DFT results

| Crystal | Space group | System | Functional | Remark | Result | experimental value |
|---|---|---|---|---|---|---|
| Ti₂SiGe | C2/m | (100) surface plane, 4.3 Å thick | DFT (PBEsol) | - | electron work function 3.7 eV | - |
| TaNbC2 | P-6m2 | (11-20) surface, 5.5 Å film | DFT (PBE) | doubtful: it includes the strain energy of another functional's geometry | surface energy γ 2.2 J/m² | - |
| Zr4Se4TeS3 | - | sheet | DFT (PBEsol) | - | mean nearest-neighbour distance 2.611 Å; vertical distance between the top and bottom atoms 3.510 Å; cell length a 7.434 Å; Te–neighbour distance averaged over the 3 closest atoms 2.895 Å; S–neighbour distance averaged over the 3 closest atoms 2.541 Å | - |
| 2H-tantalum disulfide | P6₃/mmc | nanosheet, thickness of 2 layers | DFT (PBE) | - | electron work function 6.0 eV | TaS2 (P63/mmc): work function 5.6 eV |
| HfSiN₂O | P2₁ | substitutional In impurity at the Si site (InSi), 1-in-6 replacement | DFT (r2SCAN) | - | calculated max. energy gap near EF 3.065 eV; calculated occupied-unoccupied gap 0.514 eV | - |
| α-quartz silica | - | (0001) surface plane, 9.1 Å thick | DFT (PBEsol) | - | calculated Eg 3.7 eV | bulk SiO2 (quartz, P3121): band gap 9.0 eV (approximate) |
| TiSnSe₄ | P2/m | nanosheet, thickness of 4 layers | PBE+D3(BJ) | - | cleavage energy Ecl 0.5 J/m² | - |
| BAlAsSb | R3m | (11-20) surface plane, 7.8 Å thick | MACE-MPA-0 (machine-learned potential) | - | surface energy γ 0.6 J/m² | - |
| spinel cadmium chromium sulfide | Fd-3m | - | DFT (PBE) | - | calculated max. energy gap near EF 0.508 eV; calculated occupied-unoccupied gap 0.508 eV | optical gap 1.57 eV (optical absorption edge at room temperature) |
| TiMoN2 | P-3m1 | - | DFT (PBEsol) | doubtful: it includes the strain energy of another functional's geometry | formation energy -1.2 eV per atom | - |
| rock-salt zirconium nitride | Fm-3m | (001) surface plane, 20.5 Å thick | PET-OMat-S (machine-learned potential) | - | surface energy γ 1.2 J/m² | - |
| boron oxide | R-3c | nanosheet, thickness of 4 layers | SCAN | - | E_vac − E_CBM 2.1 eV | - |
| CdHgTe2 | Cm | - | DFT (r2SCAN) | - | VRH shear modulus G 13.89 GPa; E_VRH 37.35 GPa; isotropic Poisson ratio (VRH) 0.345; polycrystalline longitudinal sound velocity 2.967 km/s; transverse wave speed cT in a polycrystalline solid 1.443 km/s; Debye temperature from elastic constants 147.0 K | - |
| Sn₃SeTe₂ | P-3m1 | substitutional N impurity at the Se site (NSe), 1-in-4 replacement | DFT (PBEsol) | doubtful | substitution energy 2.4 eV | - |
| Ti₈N₅ | P-4m2 | substitutional C impurity at the N site (CN) (site 2 of 4), 1-in-10 replacement | DFT (r2SCAN) | - | substitution energy 1.9 eV | - |
| BiSI | Pnma | (010) surface, 8.3 Å film | DFT (PBEsol) | - | calculated lowest direct band-gap energy E_dir 1.715 eV | bulk BiSI (Pnma): smallest direct gap 1.63 eV (room-temperature photoluminescence peak) |
| zirconium germanate | Cmmm | (010) surface plane, 16.9 Å thick | DFT (r2SCAN) | - | surface energy γ 1.3 J/m² | - |
| InScO₃ | C2/m | (100) surface plane, 11.6 Å thick | DFT (PBE) | - | surface energy γ 0.8 J/m² | - |
| In₂Ga₃AlP₆ | Pm | - | GFN1-xTB (tight binding) | - | bulk modulus 72 GPa | - |
| AsSbSTe₂ | C2/m | - | PBE+D3(BJ) | - | volume 27 Å3/atom | - |
| In₃Al₃Ga₂As₈ | Pm | - | DFT (r2SCAN) | doubtful: it includes the strain energy of another functional's geometry | formation energy referenced to the Amm2 phases of In₃Ga₅As₈ and In₃Al₅As₈ 0.267 meV atom⁻¹ | - |
| ZrAlB₄ | Pmmm | neutral antisite Zr on the Al sublattice (ZrAl), 24-atom supercell | DFT (PBE) | - | density of electronic states g(E) within roughly 0.4 eV on either side of the Fermi level 0.172 states/eV per atom | - |
| WMoO₆ | Pm | nanosheet, 1L nanosheet | DFT-LDA | doubtful: it includes the strain energy of another functional's geometry | formation energy -2.3 eV per atom | - |
| CaMnFeP2 | I-4m2 | (100) surface, 7.6 Å film | DFT (PBEsol) | doubtful | density of electronic states g(E) within roughly 0.2 eV on either side of the Fermi level 1.106 states/eV per atom | - |